Simulation summary

chalcopyrite ZnSnAs2
functional: PBEsol
mean atomic volume: 25.1 Å³ per atom
expt.: volume = 25.04 Å³/atom (diffraction)